SnNi₆GeSi [P6̄, #174]
functional: MACE-MPA-0 (machine-learned potential)
remark: without LO-TO splitting
maximum zone-center phonon frequency (no LO-TO splitting): 366 1/cm

chalcopyrite silver gallium sulfide
functional: SevenNet-0 (machine-learned potential)
atomic volume: 22 A^3/atom
observed: volume 21.30 Å³/atom (diffraction)

Hf₂Si₂PBr [P4mm, #99], in the Hf₂Si₂PCl lattice
functional: r2SCAN+SOC
remark: doubtful
DOS near E_F (about ±0.2 eV): 0.143 states/eV per atom

Ru₉MoNb₂ [P4/mmm, #123], -4.5% equibiaxial strain in (110)
functional: r2SCAN
unit cell dimension a: 3.848 Å
lattice parameter c: 11.09 Å
density: 12.10 g/cm³
mean nearest-neighbour distance: 2.604 Å
shortest Mo nearest-neighbour distance: 2.604 Å
first-shell Mo bond distance (max.): 2.833 Å

indium arsenide (InAs), -3% equibiaxial strain in (001)
functional: MACE-MPA-0 (machine-learned potential)
E_strain: 9.409 meV per atom
average in-plane normal stress (+ tensile, − compressive): -1.722 GPa

ordered Sc₀.₈Al₀.₂N [Immm, #71], +4.5% equibiaxial strain in (001)
functional: WC
E_strain: 62.41 meV per atom
average in-plane normal stress (+ tensile, − compressive): 19.32 GPa

LuScTaNbO8 [P2], +4.5% biaxial strain in the (010) plane, other dimensions held
functional: SevenNet-l3i5+D3(BJ) (machine-learned potential)
E_strain: 57.52 meV per atom
average in-plane normal stress (+ tensile, − compressive): 15.57 GPa

alpha-cesium tin iodide [Pm3̄m, #221], under uniaxial strain of +2% in the [001] direction, other dimensions fixed
functional: PBEsol
uniaxial stress (+ tensile, − compressive): 0.803 GPa